First-principles data

compound  space group  case  functional  remark  result  experiment
monoclinic Ga2HfTaN5  Cm, No. 8  -  r2SCAN meta-GGA  -  atomic volume 12 Å3/atom  -
triclinic InWO  P-1, No. 2  -  r²SCAN+rVV10  -  volumetric mass density 9.94 g cm⁻³; decomposition energy (negative if stable) 78 meV atom⁻¹; cohesive energy Ec 5.63 eV atom⁻¹; DOS at EF 0.30 per eV per atom  -
trigonal W3CrFe6Ge2  P3m1, No. 156  -  r2SCAN meta-GGA  -  bulk modulus K 219 GPa  -
monoclinic Ni5Fe6TiO16  P2/m, No. 10  -  r2SCAN meta-GGA  -  formation enthalpy -1.7 eV atom⁻¹  -
NH4Mo2F13  C2  -  r²SCAN+rVV10  -  formation enthalpy -2.2 eV atom⁻¹  -
orthorhombic BeCN2  Pnma, No. 62  -  r2SCAN meta-GGA  -  atomic volume 9 Å3/atom  -
Zr3Ta2N4  P63/mmc  (10-17) surface  DFT (PBEsol)  -  specific surface energy 2.5 J/m^2  -
monoclinic La3Nb2Ge2  P2/m, No. 10  -  r2SCAN meta-GGA  -  volumetric mass density 6.78 g cm⁻³; decomposition energy (negative if stable) 110 meV atom⁻¹; cohesive energy Ec 5.17 eV atom⁻¹; DOS at EF 0.73 per eV per atom  -
orthorhombic Sc2RhSb  Cmcm, No. 63  -  r2SCAN meta-GGA  -  magnetic moment per atom 0.0 μB/atom  -
rhombohedral YMoO3  R3c, No. 161  -  r²SCAN+U  -  max. AM spin splitting 0.13 eV; average altermagnetic (AM) splitting of opposite-spin bands 0.027 eV; E(lowest non-altermagnetic order) − E(lowest altermagnetic order) 14.7 meV per magnetic atom  -
zinc-blende CoO  F-43m  -  r²SCAN linear response, Monte Carlo  -  AFM transition temperature T_N from linear-response Jij 55 K  CoO (rocksalt, Fm-3m): Néel temperature = 291 K (bulk, approximate)
orthorhombic MnPd2Zn  Pmma, No. 51  (012) slab  r2SCAN meta-GGA  -  specific surface energy 1.5 J/m^2  -
cubic Mn3RhSi  P213, No. 198  -  r2SCAN meta-GGA  -  volumetric mass density 7.11 g cm⁻³; decomposition energy (negative if stable) 5 meV atom⁻¹; cohesive energy Ec 4.41 eV atom⁻¹; DOS at EF 0.46 per eV per atom  -
trigonal C3Sb4  P321, No. 150  -  r²SCAN+rVV10  -  magnetic moment per atom 0.0 μB/atom  -
monoclinic CrMoO3  P2/c, No. 13  -  r²SCAN+U  -  shear modulus G 84 GPa; Young's modulus 223 GPa  -
BaNb2Co2As4  P-6m2  -  r2SCAN meta-GGA  -  formation enthalpy -0.6 eV atom⁻¹  -
trigonal Ba2OsC2  P-3m1, No. 164  -  r2SCAN meta-GGA  -  computed electronic band gap 0.0 eV  -
CuCoAuSe3  P21/c  -  r²SCAN+rVV10  the magnetic order is undecided  maximum local magnetic moment 1.07 μB; Js 0.00 T; unsigned degree of spin polarisation at EF 0.00 %; energy of the lowest non-ferromagnetic order relative to the ferromagnetic state -2 meV per magnetic atom  -
Ca2Al2SiO6(OH)2  I-42m  -  r2SCAN meta-GGA  -  formation enthalpy -2.9 eV atom⁻¹  Ca2Al2SiO6(OH)2 (bicchulite, I-43m): formation enthalpy = -1036.6 kcal/mol
triclinic K4PbO3(O2)  P-1, No. 2  -  HSE06 hybrid DFT  -  computed electronic band gap 2.4 eV  -
cubic CsBe(SO4)F  P213, No. 198  -  HSEsol  -  magnetic moment per atom 0.0 μB/atom  -
β-B2O3  Cmc21  -  G0W0 with the Bethe-Salpeter equation (from r²SCAN)  -  lowest direct excitonic transition energy from G₀W₀ and the Bethe–Salpeter equation 11.39 eV; computed electron–hole binding energy counted in the optical gap E_opt 1.13 eV  -
orthorhombic ThNI  Pnma, No. 62  -  HSE06 hybrid DFT  -  computed smallest direct gap 4.01 eV  -
monoclinic MgCdZnO3  Pm, No. 6  -  r2SCAN meta-GGA  -  atomic volume 11 Å3/atom  -
hexagonal Sr3Y2Si3  P63/mcm, No. 193  -  r2SCAN meta-GGA  -  atomic volume 29 Å3/atom  -
D03 FeCo3  -  -  r2SCAN meta-GGA  -  shear modulus G 103 GPa; Young's modulus 264 GPa  -
hexagonal LiCuTe  P63mc, No. 186  -  HSE06 hybrid DFT  -  computed smallest direct gap 1.95 eV; computed E_gap with SO coupling 1.71 eV  -
orthorhombic TeO2  P212121, No. 19  -  HSE06 hybrid DFT  -  computed smallest direct gap 4.27 eV  TeO2 (alpha-TeO2 (paratellurite), P41212): smallest direct gap = 3.79 eV (powder, diffuse reflectance spectroscopy)
triclinic Sr6GeRu3SbO18  P1, No. 1  -  r2SCAN meta-GGA  -  magnetic moment per atom 0.0 μB/atom  -
orthorhombic Mg5SiP2  Pmmn, No. 59  -  r²SCAN+rVV10  -  volumetric mass density 2.04 g cm⁻³; decomposition energy (negative if stable) 31 meV atom⁻¹; cohesive energy Ec 3.18 eV atom⁻¹  -
orthorhombic Cu3RuO4  Cmmm, No. 65  -  r2SCAN meta-GGA  -  magnetic moment per atom 0.0 μB/atom  -
SnSi2O5  Pna21  -  r²SCAN+rVV10  -  magnetic moment per atom 0.0 μB/atom  -